crystal & space group & system & method & remark & result & observed \\
\hline
CN$_3$Ti$_8$ & C222, no. 21 & +3% equibiaxial strain in (001) & GFN1-xTB (tight binding) & - & atomic volume 13 A^3/atom & - \\
NbSe$_5$Ta & Cm, no. 8 & under uniaxial strain of +1.5% in the [001] direction & HSE06@PBE & - & calculated smallest valence-to-conduction band gap at the same k-point 1.331 eV & - \\
H$_5$Ti$_4$ & P$\bar{4}$2m, no. 111 & +3% equibiaxial strain in (001) & PBE & - & atomic volume 9 A^3/atom & - \\
AgCo$_2$Sn & F$\bar{4}$3m, no. 216 & - & MACE-MPA-0 (machine-learned potential) & - & atomic volume 15 A^3/atom & - \\
TiSiO$_4$ (titanium orthosilicate) & Cmmm, no. 65 & - & r2SCAN & without LO-TO splitting & highest-frequency Γ mode without LO–TO splitting 872 cm^-1 & - \\
Ge$_3$Sn & P$\bar{4}$m2, no. 115 & - & PBE & - & calculated bandgap 0.0 eV & - \\
Si$_2$TaTi & R$\bar{3}$m, no. 166 & - & r2SCAN & - & E$_{form}$ -0.3 eV atom⁻¹ & - \\
BCoNi & Ima2, no. 46 & -1.6% equibiaxial strain in (001) & PBEsol & - & electronic density of states near the Fermi level (within about 0.2 eV) 0.980 states/eV per atom; degree of spin polarisation around E$_F$ -19.44 %; max. atomic spin moment m$_s$ 0.205 μB; total energy per atom referenced to zero strain 5.997 meV per atom; mean in-plane normal stress in the tension-positive convention -7.235 GPa & - \\
LiO$_6$RbTa$_2$ & Pmm2, no. 25 & - & PBE & - & E$_{form}$ -2.6 eV atom⁻¹ & - \\
Cs$_2$N$_2$O$_3$S$_3$ & Pm, no. 6 & - & revPBE & doubtful & electron band mass 1.35 m₀ & - \\
Ge$_4$NiPt$_3$Ti$_4$ & R3m, no. 160 & - & optB88-vdW & - & directional harmonic mean hole mass ⟨1/m$_h$*⟩⁻¹ 0.811 m₀ & - \\
HfZr & P-6m2 & - & PBE & - & unit cell dimension a 3.216 Å; lattice parameter c 5.116 Å; crystal density 9.771 g/cm³; average nearest-neighbor distance 3.161 Å & - \\
Mn$_2$MoO$_7$Sn & Cm, no. 8 & +2% equibiaxial strain in (001) & LDA & - & atomic volume 14 A^3/atom & - \\
La$_2$NiO$_6$Si & P4/mmm, no. 123 & - & PBE & not the ground state; doubtful: it includes the strain energy of another functional's geometry & E$_{form}$ -2.7 eV atom⁻¹ & - \\
B2 NiAl & Pm-3m & on the lattice of IrAl & CHGNet 0.3.0 (machine-learned potential) & - & G$_H$ 28.26 GPa; Young's modulus (Voigt–Reuss–Hill average) 76.52 GPa; second-order elastic constant C$_{11}$ 112.0 GPa; second-order elastic constant C$_{12}$ 74.87 GPa; second-order elastic constant C$_{44}$ 37.46 GPa; Poisson's ratio (Hill) 0.354 & NiAl (Pm-3m): Young's modulus = 184 GPa (single crystal, aggregate average of measured single-crystal constants); unstrained NiAl (Pm-3m): C12 = 143.2 GPa (single crystal); unstrained NiAl (B2, Pm-3m): shear modulus = 71.5 GPa (298 K), C11 = 212 GPa (single crystal, 298 K), C44 = 112 GPa (single crystal, 298 K); unstrained NiAl (Pm-3m): Poisson's ratio = 0.318 (ultrasonic pulse-echo) \\
Cd$_3$S$_2$Se & I$\bar{4}$m2, no. 119 & - & MACE-MPA-0 (machine-learned potential) & - & E$_{form}$ -0.6 eV atom⁻¹ & - \\
V$_2$H (divanadium hydride) & I4$_1$/amd, no. 141 & - & LAK & - & electronic density of states near the Fermi level (within about 0.4 eV) 0.643 states/eV per atom & - \\
rock-salt BaSe & Fm-3m & +3.6% uniaxial strain along [111] & RPBE & - & electron band mass 0.42 m₀ & - \\
hexagonal InNi$_2$ & P6$_3$/mmc, no. 194 & - & PBE & - & atomic volume 14 A^3/atom & volume = 12.97 Å³/atom (diffraction) \\
NiO (nickel(II) oxide) & - & free-standing 2D crystal, +2% equibiaxial in-plane strain & PBE & - & lowest zone-centre optic mode frequency (negative when imaginary) 271.7 cm^-1 & - \\
SeTeZn$_2$ & P3m1, no. 156 & +3% equibiaxial strain in (0001) & PBE & - & calculated smallest valence-to-conduction band gap at the same k-point 0.556 eV & unstrained ZnSe0.5Te0.5 (alloy, F-43m): band gap = 2.3 eV \\
CdS$_2$Zn & P3m1, no. 156 & +1.2% equibiaxial strain in (10$\bar{1}$0) & revPBE & - & electron band mass 0.15 m₀ & - \\
pyrite-type ruthenium ditelluride & - & +3% biaxial (001) strain at constant perpendicular cell length & PBE & - & calculated smallest valence-to-conduction band gap at the same k-point 0.375 eV & - \\
Hg$_5$S$_3$Se$_2$ & I$\bar{4}$m2, no. 119 & - & LDA & - & E$_{form}$ -0.2 eV atom⁻¹ & - \\
MgSnN$_2$ (magnesium tin nitride) & R3m, no. 160 & +2% equibiaxial strain in (11$\bar{2}$0) & PBEsol & - & total energy per atom referenced to zero strain 8.029 meV per atom; mean in-plane normal stress in the tension-positive convention 4.652 GPa & - \\
Pb2SnTiS6 & Amm2 & at 4 GPa & HSE06 & - & calculated smallest valence-to-conduction band gap at the same k-point 1.001 eV & - \\
B1 silicon carbide & - & - & PBE & - & electronic density of states near the Fermi level (within about 0.2 eV) 0.155 states/eV per atom; avg. Fermi velocity v$_F$ 4.992 10⁵ m/s; ΔE (vs. P63mc phase) 746.0 meV per atom & - \\
Hf$_2$N$_2$Se & P$\bar{3}$m1, no. 164 & - & SevenNet-0 (machine-learned potential) & - & E$_{form}$ -1.7 eV atom⁻¹ & - \\
Hf$_2$KLaO$_6$ & Fm$\bar{3}$m, no. 225 & - & mBJ & doubtful & directional harmonic mean hole mass ⟨1/m$_h$*⟩⁻¹ 1.665 m₀ & - \\
AlCdS$_7$Y$_3$ & P6$_3$, no. 173 & +0.75% equibiaxial strain in (0001) & PBEsol & - & ε$_⊥$ (normal to the (0001) plane) -0.729 % & - \\
Hf$_2$N$_5$Nb$_2$Zr & Imm2, no. 44 & - & PET-OMat-S (machine-learned potential) & without LO-TO splitting & highest-frequency Γ mode without LO–TO splitting 531 cm^-1 & - \\
C$_3$NNb$_4$ & Pmm2, no. 25 & - & LAK & doubtful: it includes the strain energy of another functional's geometry & relative energy vs. Fmm2 ordering -0.930 meV per atom & - \\